Pt3Al (space group Pm-3m), +1.6% biaxial strain in the (110) plane | r2SCAN-L | D(E) averaged from about 0.2 eV below to about 0.2 eV above EF 0.737 states/eV per atom | average vF 3.776 10⁵ m/s | strain-induced change in total energy 8.981 meV per atom | ⟨σ∥⟩ (tension positive) 5.690 GPa
Rb2Li2OBr2 (space group I4/mmm) | BLYP+D3 | mean atomic volume 26.9 Å³ per atom
KBaOH (space group P4/nmm) | SevenNet-l3i5 (machine-learned potential) | mean atomic volume 22.4 Å³ per atom
B2 cesium iodide, at 1 GPa | DFT-HSE06 | calculated smallest direct gap 5.109 eV; vs experimental value: CsI (Pm-3m) at ambient pressure: band gap 6.4 eV
InSbSe₃ (space group Cmc2₁), +3% uniaxial strain along [100] | DFT (LDA) | strain-induced change in total energy 4.759 meV per atom | uniaxial stress σ (positive in tension) 1.951 GPa
Nb₅Hf (space group C2/m), -1.5% uniaxial strain along [100] | DFT-r2SCAN | lattice constant a 10.23 Å | unit cell dimension b 3.365 Å | lattice parameter c 6.742 Å | volumetric mass density 9.559 g/cm³ | average nearest-neighbor distance ⟨dNN⟩ 2.798 Å | smallest first-neighbour distance of hafnium 2.938 Å
Rb2LiMoF6 (space group Fm-3m) | DFT-HSE06 | calculated Eg 4.44 eV
Zr2InN (space group P63/mmc), +2% biaxial strain in the (11-20) plane, other dimensions held | DFT-r2SCAN (remark: without LO-TO splitting) | highest optical phonon frequency at Γ 492 cm⁻¹
BaSr₂MgTe₄ (space group Cmmm) | DFT-r2SCAN (remark: without LO-TO splitting) | highest optical phonon frequency at Γ 177 cm⁻¹
yttrium pyrogermanate (space group C2/m), -1% biaxial strain in the (001) plane | DFT-HSE06 | lattice constant a 6.905 Å | unit cell dimension b 9.067 Å | lattice parameter c 5.013 Å | volumetric mass density 4.706 g/cm³ | average nearest-neighbor distance ⟨dNN⟩ 1.832 Å | smallest first-neighbour distance of germanium 1.742 Å
SrAg5 (space group F-43m) | vdW-DF-cx | mean atomic volume 20.2 Å³ per atom; vs experimental value: SrAg5 (P6/mmm): volume 21.29 Å³/atom (diffraction)
Cd₂MgBeS₂Se₂ (space group Pm) | DFT-r2SCAN | volumetric mass density 4.278 g/cm³ | average nearest-neighbor distance ⟨dNN⟩ 2.334 Å | lattice constant a 6.634 Å | unit cell dimension b 4.026 Å | lattice parameter c 6.980 Å | conventional unit cell angle β 90.53 °
L12 TiNi₃ (space group Pm-3m) | DFT-HSE06 | D(E) averaged from about 0.4 eV below to about 0.4 eV above EF 0.486 states/eV per atom
aluminum monoxide (space group Imm2) | PET-OMAD-S (machine-learned potential) (remark: without LO-TO splitting) | highest optical phonon frequency at Γ 698 cm⁻¹
zinc thioaluminate (space group P-42m) | DFT-HSE06 | formation energy per atom -1.15 eV atom⁻¹
AgIn₂AsS₂ (space group I-4m2), at 1 GPa | DFT-HSE06 (remark: without LO-TO splitting) | highest optical phonon frequency at Γ 304 cm⁻¹